First-principles data

When RhZnF6 [R-3] (+0.8% biaxial strain in the (0001) plane) is calculated with HISS, the largest local spin magnetic moment μ_spin is 0.719 Bohr magnetons, the strain energy is 0.178 meV/atom and the mean in-plane normal stress in the tension-positive convention is 0.280 GPa. We ran GAM on SnAuCu3Sc [R3m] (remark: doubtful: it relaxed to a cell whose proportions differ from the given one's by over 8%) and found that its DOS near EF (about ±0.4 eV) is 0.623 states/eV per atom and its E_mix (ref. ScCu4Sn and ScAu4Sn, both F-43m) is -5.756 meV/atom. When PtS2Cl2 [C2/m] is calculated with vdW-DF3-opt2, the atomic volume is 20.6 Å3/atom. When YCaGe2 [Amm2] (on the lattice of CaYSi2) is calculated with DFT (PBEsol), the bulk resistivity at room temperature is 33.4 uOhm cm. When IrCu3 [I4/mmm] is calculated with DFT (PBEsol), the ΘD (elastic) is 319.5 K. We ran hybrid DFT (HSE06) on ordered LiMg0.5Zn0.5H3 [R3] and found that its heat of formation is -0.18 eV per atom. When monoclinic TaBiBa2O6 is calculated with DFT (PBEsol), the average high-frequency dielectric constant is 5.680 and the long-wavelength index of refraction (isotropic average) is 2.383. We ran MS-B86bl on Mn2FeSn [F-43m] and found that its magnetization M is 2.19 μ_B/atom. As measured, Mn2FeSn (alloy, P63/mmc) has a saturation moment per atom of 1.045 μB (5 K, neutron powder diffraction).